How well do first-principles methods describe Rb2Au2P2Se6 (C2/m)?

Band gap: calculated: r²SCAN+rVV10 1.31 eV; optB86b-vdW 0.90 eV; HSE06 1.76 eV | expt.: 1.95 eV (powder, 295 K, diffuse reflectance absorption edge)